Computed values

* C2HfNb (space group P4/mmm), 1 + 1 superlattice: PBEsol (remark: doubtful) density of states within about 0.4 eV of the Fermi energy 0.292 states/eV per atom
* Os (space group P63/mmc): r2SCAN 300 K lattice-scattering resistivity in the basal plane 8.594 μΩ cm, phonon-limited resistivity along the c axis at 300 K 5.697 μΩ cm, electron-phonon mass enhancement parameter λ 0.438, 300 K electron mean free path 8.266 nm [measured: resistivity = 9.5 μΩ cm (hcp, 273 K), resistivity = 9.5 μΩ cm (hexagonal, 298 K), electron–phonon coupling constant = 0.39 (by McMillan's formula, from Tc and Debye temperature, mu* = 0.13)]
* Cu3Au-type InPt3, -1% biaxial strain in the (001) plane: PBEsol volume per atom 15.8 A^3/atom [measured: unstrained InPt3 (Pm-3m): volume = 15.86 Å³/atom (diffraction)]
* ordered SrTe0.25Se0.75 (space group Pm-3m): PET-OMAD-S (machine-learned potential) bulk elastic modulus 46 GPa
* tetragonal C2Y, -3% uniaxial strain along [001], other dimensions held: PW91 density of states within about 0.2 eV of the Fermi energy 0.244 states/eV per atom, ⟨v_F⟩ 9.686 10⁵ m/s, ΔE vs. the undeformed cell 20.79 meV/atom, tension-positive uniaxial stress -16.91 GPa
* Pt2Ga3 (space group P-3m1), on the lattice of Pt2Al3: PBEsol average nearest-neighbor distance ⟨d_NN⟩ 2.504 Å, d_avg (Ga site to first-shell neighbours) 2.748 Å
* beta1-AlCu3 (space group Fm-3m), +2.4% biaxial strain in the (001) plane, other dimensions held: PBEsol average nearest-neighbor distance ⟨d_NN⟩ 2.538 Å, d_min(Cu–first shell) 2.538 Å, largest Cu–ligand distance in the first coordination shell 2.538 Å
* AlBP2 (space group P3m1): PBE0@PBE calculated direct gap E_g,dir 2.777 eV